Simulation summary

Formula & Space group & Functional & Enthalpy of formation [eV per atom] & expt. \\
\hline
RbOs2O6 beta-pyrochlore & - & revPBE & -1.09 & - \\
orthorhombic Ag2GeS3 & No. 36 & r²SCAN+D3 & -0.28 & formation enthalpy = -198 kJ/mol (298 K, EMF) \\
monoclinic Hg3Se2Br2 & No. 12 & vdW-DF3-opt2 & -0.33 & - \\
EuZn2P2 & P-3m1 & PBE+D3 & -0.77 & - \\
NaCl-type ThN & - & PBE0 & -1.65 & formation enthalpy = -93.5 kcal/mol (single crystal, 298 K) \\
aragonite CaCO3 & No. 62 & r²SCAN0 & -2.46 & formation enthalpy = -1207.1 kJ/mol (aragonite) \\
monoclinic Li2MoO3(TeO3) & No. 14 & r²SCANh & -1.91 & - \\
D022 VNi3 & - & DFT-PBEsol & -0.27 & - \\
monoclinic Na2CdGe2Se6 & No. 9 & DFT-HSE06 & -0.70 & - \\
α-BeSO4 & - & r²SCAN0 & -2.03 & formation enthalpy = -288.05 kcal/mol (α, 298 K) \\
monoclinic Li(H2SeO3)(HSeO3) & No. 7 & vdW-DF-cx & -1.09 & formation enthalpy = -1371.7 kJ/mol (single crystal, 298.15 K, solution calorimetry) \\
layered LiVO2 & No. 166 & rev-vdW-DF2 & -2.41 & - \\
cubic Co2MnGe & No. 225 & DFT-PBEsol & -0.25 & formation enthalpy = -126.4 kJ/mol (powder, 298 K, high-temperature direct synthesis calorimetry) \\
half-Heusler LiCdP & - & r²SCAN+rVV10 & -0.56 & - \\
tetragonal Re2Al & No. 139 & revPBE & -0.24 & - \\
trigonal Cs2HfF6 & No. 164 & r²SCAN, corrected for spin-orbit coupling & -3.72 & - \\